Calculated properties

When Cl substituting for O in AgNCO (P21/m) (1 in 8) is calculated with r2SCAN+D3(BJ) (remark: doubtful), the change in volume per atom is 1.102 %.
When TaCo₂Ni(0001) (#166) (12.3 Å thick film) is calculated with DFT-HSE06, the density of states within about 0.2 eV of the Fermi level is 0.227 states/eV per atom, the spin polarisation near the Fermi level is 6.26 % and the largest spin moment on one atom is 1.482 μB.
When a neutral missing Ga atom (site 1 of 2) in GaAl₂As₃ (#6) (24-atom supercell) is calculated with DFT-r2SCAN (remark: doubtful), the calculated widest gap near the Fermi level is 1.364 eV.
When Mg₄GaSn (#123) is calculated with DFT-PBEsol, the bulk modulus is 44 GPa.
Experiment gives TaB2 (P6/mmm) a volume of 8.81 Å³/atom (diffraction). When AlB2-type TaB2 (P6/mmm) is calculated with DFT-r2SCAN, the volume is 9.1 Å³/atom.
When Mg substituting for Sn in RuSn2 (I4/mcm) (1 in 16) is calculated with DFT-HSE06, the substitution energy is 0.10 eV.
We ran DFT-PBEsol on Fe incorporated on the Co sublattice in CoPt₄ (#139) (1 of 5 replaced) and found that its density of states within about 0.4 eV of the Fermi level is 1.232 states/eV per atom, its spin polarisation near the Fermi level is -12.02 %, its net spin moment of the cell is 14.89 μB and its largest spin moment on one atom is 3.024 μB.
We ran HISS on Co₄Pt₅Ni (#123) and found that its density of states within about 0.4 eV of the Fermi level is 0.342 states/eV per atom, its spin polarisation near the Fermi level is -39.29 % and its largest spin moment on one atom is 2.468 μB.
We ran DFT-r2SCAN on the (100) surface of CsPbBr3 (Cmcm) (8.9 Å film) and found that its surface energy is 0.18 J/m2.
Measurements on undoped NaAsS2 (P21/c) find a band gap of 2.23 eV. We ran DD-RSH-CAM on a neutral missing Na atom in NaAsS₂ (#9) (32-atom supercell) and found that its calculated widest gap near the Fermi level is 2.017 eV and its calculated gap between filled and empty levels is 0.000 eV.
In experiments on bulk V2O5 (Pmmn), the band gap is 2.3 eV. We ran DFT-HSE06 on α-vanadium pentoxide(1 0 0) (#59) (5.3 Å thick film) and found that its calculated band gap is 4.37 eV.
We ran HISS on W incorporated on the Mo sublattice (next to 2 Mo, 6 Si and 4 Ta) in TiMo₂TaSi₄ (#25) (1 of 8 replaced) and found that its density of states within about 0.4 eV of the Fermi level is 0.331 states/eV per atom.
When Sb substituting for Si in Ag3SiF7 (Cm) (1 in 4) is calculated with DFT-HSE06 (remark: doubtful: it includes the strain energy of another functional's geometry), the substitution energy is 6.19 eV.
We ran DD-r2SCANH on a neutral missing O atom (site 1 of 2) in Mg₅NiO₆ (#12) (36-atom supercell) and found that its calculated gap between filled and empty levels is 3.588 eV, its net spin moment of the cell is 6 μB and its largest spin moment on one atom is 1.749 μB.
We ran EV93 on Sr₂CuCrO₃S(1 0 0) (#129) (9.7 Å thick film) and found that its net moment is 0.38 μB/atom.
We ran MACE-MPA-0 (machine-learned potential) on Zn₃Al₅ (#166) and found that its bulk modulus is 71 GPa.